Simulation summary

PBE gives the (0001) surface of Ti3Se4 (P63/m) (5.3 Å film) an avg. NN distance r$_{NN}$ of 2.498 Å, a film thickness (nucleus to nucleus) of 4.364 Å and a closest atom–atom distance of 2.449 Å. PBE+D3 predicts that a sheet of Bi2Te3 (R-3m) (3 layers) has a cleaving energy of 0.38 J m⁻². PBE gives Mg substituting for Na in NaLaO2 (I41/amd) (1 in 8) (remark: doubtful) a total spin magnetic moment of the cell of 0.111 μ_B and a highest spin moment of any atom of 0.013 μ_B. r2SCAN predicts that Si$_{3}$C (P$\bar{4}$m2, no. 115) has a DOS within ~0.4 eV of E$_{F}$ of 0.090 states/eV per atom. PBEsol gives Zn$_{4}$Te$_{2}$SeS (P$\bar{4}$2m, no. 111) a directionally averaged hole effective mass (harmonic mean) of 0.208 m_0, a G$_{H}$ of 27.19 GPa, a Young's modulus E in the Hill approximation of 70.77 GPa, a highest Γ-point phonon frequency of the simulation cell of 268.6 cm^-1, a ΔH$_{mix}$ relative to Zn$_{4}$Te$_{3}$Se (P$\bar{4}$3m) and Zn$_{4}$SeS$_{3}$ (P$\bar{4}$3m) of 30.58 meV/atom and a Poisson's ratio (Hill) of 0.301. PBEsol gives the (100) facet of theta-Al$_{2}$O$_{3}$ (5.7 Å film) a surface energy σ of 0.71 J m⁻². When Al2O3 (phase not stated) is measured, the mean surface energy is 0.905 J/m² (face). vdW-DF predicts that the v$_{\mathrm{Al}}$[0] defect in LiAlH$_{4}$ (Cmm2, no. 35) (under +0.75% of biaxial strain in the (110) plane, 48-atom cell, from the pure elements) (remark: doubtful: it includes the strain energy of another functional's geometry) has an E$_{form}$ of 7.70 eV. r²SCAN+rVV10 predicts that SrPbNb$_{2}$O$_{6}$ (Fm$\bar{3}$m, no. 225) has an E$_{f}$ of -2.69 eV/atom. WC gives WMoSi$_{4}$ (Cmmm, no. 65) (remark: doubtful: it includes the strain energy of another functional's geometry) an E$_{f}$ of -0.48 eV/atom. PBE predicts that Heusler MnCo$_{2}$Si has a mean Fermi speed of 5.382 10⁵ m/s and a highest spin moment of any atom of 2.909 μ_B. As measured, it has an ordered moment of 3.6 μB (L21, for Mn). PET-OMat-S (machine-learned potential) predicts that the (010) surface of TiW (Cmmm) (11.3 Å film) has a surface energy σ of 2.15 J m⁻². PBE gives the (100) facet of monoclinic Ga$_{2}$O$_{3}$ (17.9 Å film) a computed E$_{g}$ of 2.25 eV. As measured, bulk Ga2O3 (β, C2/m) has an optical gap of 4.7 eV (single crystal, (100) face, UV transmission). r²SCAN+rVV10 gives a 2D slab of V$_{2}$CO$_{2}$ (I$\bar{4}$m2, no. 119) (3 layers) a magnetic moment of 0.36 μ_B/atom. MACE-MPA-0+D3(BJ) (machine-learned potential) gives SnSi3Ge2N8 (Pm) an E$_{f}$ of -0.63 eV/atom. PBE gives MgCdZn2O4 (P3m1) (remark: without LO-TO splitting) a highest Γ-point phonon frequency of 563 cm^-1. PBEsol gives the v$_{\mathrm{Cu}}$[0] defect in CuTaO$_{3}$ (Cmcm, no. 63) (30-atom cell) a total spin magnetic moment of the cell of 1 μ_B and a highest spin moment of any atom of 0.263 μ_B. PET-MAD-S 1.6 (machine-learned potential) predicts that Zr$_{3}$Ru$_{3}$V$_{2}$Si (P$\bar{6}$, no. 174) (remark: doubtful: the cell and its end members may not have kept one structure) has a ΔH$_{mix}$ relative to ZrRuSi (P$\bar{6}$2m) and ZrRuV (P$\bar{6}$2m) of 11.96 meV/atom. SevenNet-0 (machine-learned potential) predicts that the (11-20) surface of SrCaSTe (R3m) (11.0 Å film) has a surface energy σ of 0.58 J m⁻². PBEsol gives In$_{2}$Ga$_{2}$MgCdO$_{8}$ (Cm, no. 8) an E$_{f}$ of -1.84 eV/atom. PBEsol gives a 2D slab of Si$_{5}$C$_{3}$ an average in-plane Young's modulus of the sheet of 124.5 N/m. RPBE predicts that Co substituting for Fe in CrFeB4 (P-6m2) (1 in 4) has a DOS within ~0.4 eV of E$_{F}$ of 0.472 states/eV per atom. PBE predicts that the (110) facet of antifluorite Mg$_{2}$Pb (9.8 Å film) (remark: doubtful) has a work function φ of 3.61 eV. PBEsol gives the (001) surface of CaBi2 (Cmcm) (4.5 Å film) a DOS within ~0.2 eV of E$_{F}$ of 0.823 states/eV per atom. HSE06@PBE predicts that the (001) surface of alpha-PbO2-type SnO2 (Pbcn) (13.1 Å film) has a computed lowest direct bandgap of 2.105 eV. When SnO2 (Pbcn) is measured, the band gap is 3.74 eV (film, optical transmission). PET-OMat-S (machine-learned potential) gives Cd substituting for Zn in MoSi2-type Ti2Zn (I4/mmm) (1 in 9) a substitution energy of 0.60 eV. LDA predicts that the Sb$_{\mathrm{Ge}}$ defect (site 3 of 9) in Ge$_{9}$Si (Cm, no. 8) (1 in 27) has a substitution energy of 0.86 eV. PBEsol predicts that ScTiCo$_{4}$ (F$\bar{4}$3m, no. 216) has a DOS within ~0.4 eV of E$_{F}$ of 1.328 states/eV per atom, a spin polarization near E$_{F}$ of -33.30 % and a highest spin moment of any atom of 0.857 μ_B. WC predicts that the (11$\bar{2}$0) facet of KO$_{3}$Br (R3m, no. 160) (11.8 Å film) has an electron affinity χ of 2.52 eV. PBE gives a neutral As vacancy in La2Co2AlAs (P4mm) (24-atom cell, from the pure elements) an E$_{form}$ of 3.79 eV. PBE predicts that the (100) facet of Ti$_{7}$C$_{2}$N$_{5}$ (C2/m, no. 12) (9.4 Å film) has a computed E$_{g}$ of 0.00 eV. PBEsol gives the (010) facet of Hf$_{2}$CN (Pmmn, no. 59) (4.5 Å film) an avg. NN distance r$_{NN}$ of 2.187 Å, a film thickness (nucleus to nucleus) of 2.334 Å and a closest atom–atom distance of 2.151 Å. r²SCAN+rVV10 gives MoSiC2 (P3m1) a DOS within ~0.4 eV of E$_{F}$ of 0.391 states/eV per atom.